Calculated properties

r2SCAN meta-GGA predicts that rhombohedral CoWF6 in R-3 has a maximum spin magnetic moment on a single atom of 2.643 μ_B.
r2SCAN meta-GGA gives trigonal BaCd2N2 in P-3m1 (remark: without LO-TO splitting) a highest Γ-point phonon frequency of 367 cm^-1.
PBEsol+D3(BJ) predicts that orthorhombic Sn3SiO8 in Immm has an electron effective mass of 0.22 m_e.
r2SCAN+rVV10 predicts that L21 FeCo2Ge has a ΔHf of -0.2 eV atom⁻¹. Experiment gives FeCo2Ge (Fm-3m) a formation enthalpy of -46 kJ/mol (give or take 0.022, at 298 K, by direct synthesis calorimetry).